crystal	space group	system	lab value	theory	remark	result
PbZnS2	P3m1	-	-	LDA	-	volume 25.1 A^3/atom
ZrSnTe	P4/nmm	-	-	r²SCAN	-	softest optical mode frequency at q = 0 (negative if unstable) 78.34 cm-1
CaBaSn2O6	P4/mmm	-	-	vdW-DF-C09	doubtful: it includes the strain energy of another functional's geometry	enthalpy of formation -2.34 eV/atom
alpha-GeTe	R3m	+2% biaxial strain in the (0001) plane	unstrained GeTe (Fm-3m): volume 27.27 Å³/atom (diffraction)	PBEsol	-	volume 26.6 A^3/atom
CsPt2Se3	R-3m	constrained to the CsPt2S3 lattice	-	PBEsol	doubtful	directional harmonic mean hole mass ⟨1/mh*⟩⁻¹ 1.157 m0
AlTaO4	Pbcn	(010) biaxial strain, ε = +1.6%	unstrained AlTaO4 (Pbcn): volume 10.06 Å³/atom (diffraction)	MACE-MPA-0 (machine-learned potential)	-	volume 10.5 A^3/atom
La2Au4GaSb	R-3m	-	-	PBEsol	-	DOS within ~0.2 eV of EF 0.405 states/eV per atom
GaVC2	P3m1	+4.5% strain along the [0001] axis, no transverse cell relaxation	-	PBEsol	-	mean nearest-neighbor separation 1.937 Å; shortest Ga–neighbor distance in the first coordination shell 1.992 Å; longest Ga–X distance (X = first-shell neighbor) 2.077 Å
TiTaNbN3	C2	-	-	PBE	-	volume 10.4 A^3/atom
Ga3Al2N5	R3m	+1.5% biaxial strain in the (0001) plane	-	r²SCAN	-	lattice parameter a 3.195 Å; lattice parameter c 38.34 Å; density 4.898 g/cc; mean nearest-neighbor separation 1.926 Å; shortest Ga–neighbor distance in the first coordination shell 1.952 Å; longest Ga–X distance (X = first-shell neighbor) 1.966 Å
Nb3W3C5	Cm	(001) biaxial strain, ε = -1.6%	-	r²SCAN	-	volume 11.5 A^3/atom
wurtzite AlN	P63mc	+3.6% uniaxial strain along [11-20]	unstrained AlN (2H, P63mc): band gap 6.2 eV (direct)	PBE	-	calculated Eg 3.79 eV
BaSrNbTiO6	P4mm	+1.2% biaxial strain in the (001) plane	-	revPBE	-	DOS within ~0.2 eV of EF 0.206 states/eV per atom
Fe2PtNi9	P4/mmm	+3% (001) biaxial strain, out-of-plane dimension fixed	-	PBEsol	-	mean nearest-neighbor separation 2.500 Å; shortest Ni–neighbor distance in the first coordination shell 2.479 Å; longest Ni–X distance (X = first-shell neighbor) 2.597 Å
ZrSn2SiO8	P3m1	-	-	PW91	doubtful: it includes the strain energy of another functional's geometry	enthalpy of formation -1.91 eV/atom
Sn6MgZnO8	-	two-dimensional (2D) nanosheet, isotropic in-plane strain of +4%	-	r²SCAN	-	calculated Eg 2.76 eV
PbSiO3	Cmcm	-	PbSiO3 (P2/c): volume 14.93 Å³/atom (diffraction)	PBE+D3(BJ)	-	volume 11.2 A^3/atom
Pb2HfSnO6	P4mm	-	-	r²SCAN0	-	calculated Eg 4.54 eV
ordered Mg0.2Cd0.8O	I-4	-	-	PBE	-	directional harmonic mean hole mass ⟨1/mh*⟩⁻¹ 0.271 m0
PdCu5Sn6	P-3m1	-	-	PBEsol	-	enthalpy of formation -0.16 eV/atom
RbYCdN2	P222	(100) biaxial strain, ε = -2.4%	-	PBEsol	-	volume 23.0 A^3/atom
willemite-II Si3N4	I-43d	+2% uniaxial deformation along [111]	-	PBEsol	-	strain-induced change in total energy 5.781 meV per atom; uniaxial tensile stress (negative in compression) 9.560 GPa
TiNbN2	P4/mmm	-2.4% biaxial strain in the (001) plane, other dimensions held	-	PET-OMAD-S (machine-learned potential)	-	strain-induced change in total energy 25.82 meV per atom; average of the two in-plane principal stresses (tension taken as positive) -19.29 GPa
TaNbMo2Se8	-	sheet	-	LDA	-	DOS within ~0.2 eV of EF 0.619 states/eV per atom